Calculated properties

MgNd2Cu2 (space group P4/mbm), ε_biax = -2.4% in the (001) plane
functional: MACE-MPA-0 (machine-learned potential)
volume: 23.1 Å³ per atom
experiment: unstrained MgNd2Cu2 (P4/mbm): volume = 23.26 Å³/atom (diffraction)

zincblende SiGe
functional: SevenNet-l3i5 (machine-learned potential)
volume: 21.9 Å³ per atom

MgZnO2 (space group P3m1)
functional: PW91
volume: 12.3 Å³ per atom

B2NAs (space group P-6m2)
functional: rev-vdW-DF2
volume: 13.4 Å³ per atom

Ba2ZrTiS6 (space group Pmm2)
functional: PBE
volume: 24.4 Å³ per atom

WReO6 (space group Pmma)
functional: PET-OMAD-S (machine-learned potential)
volume: 13.5 Å³ per atom

InGaSbAs (space group P3m1)
functional: LDA
volume: 27.6 Å³ per atom

TbNi2Al10 (space group Cmcm)
functional: PBE
volume: 15.9 Å³ per atom

CuPt-ordered GaAlAs2, under uniaxial strain of -3% in the [0001] direction
functional: GFN1-xTB (tight binding)
volume: 22.5 Å³ per atom

PtZnAl4 (space group I422)
functional: LDA
volume: 15.5 Å³ per atom

La2OSe2 (space group P2_1/c)
functional: PET-MAD-S 1.6 (machine-learned potential)
volume: 24.6 Å³ per atom

WO3 (space group Pbcm)
functional: PET-MAD-S 1.6 (machine-learned potential)
volume: 13.9 Å³ per atom
experiment: WO3 (P21/c): volume = 13.24 Å³/atom (diffraction)

alpha-BiI (space group C2/m)
functional: LDA
volume: 37.9 Å³ per atom
experiment: volume = 39.31 Å³/atom (diffraction)

TaSi5C6 (space group P3m1)
functional: MACE-MPA-0 (machine-learned potential)
volume: 11.2 Å³ per atom

SnSiGe2 (space group P3m1), ε_biax = +3% in the (0001) plane
functional: LDA
volume: 25.4 Å³ per atom

TiVGe4 (space group F222)
functional: revPBE
volume: 16.1 Å³ per atom

Si2CGe (space group P-4m2), ε_biax = +2% in the (001) plane
functional: LDA
volume: 15.0 Å³ per atom

LaTaO4 (space group P-4m2), at 3 GPa
functional: PBEsol
volume: 12.1 Å³ per atom
experiment: LaTaO4 (Cmc21) at ambient pressure: volume = 13.70 Å³/atom (diffraction)

PtPdBr8 (space group Imm2)
functional: PET-MAD-S 1.6 (machine-learned potential)
volume: 27.5 Å³ per atom

Sr2HfZrO6 (space group Pmm2)
functional: PBEsol
volume: 14.0 Å³ per atom

SrSbSe2F (space group P4/nmm), -2.4% biaxial strain in the (001) plane
functional: PBE+D3(BJ)
volume: 23.1 Å³ per atom

Si15C (space group Amm2)
functional: SevenNet-0 (machine-learned potential)
volume: 18.9 Å³ per atom

Tl2SbBi (space group P4/mmm)
functional: PBE+D3(BJ)
volume: 29.5 Å³ per atom

Te2MoO9 (space group P4/mmm)
functional: MACE-MPA-0 (machine-learned potential)
volume: 14.1 Å³ per atom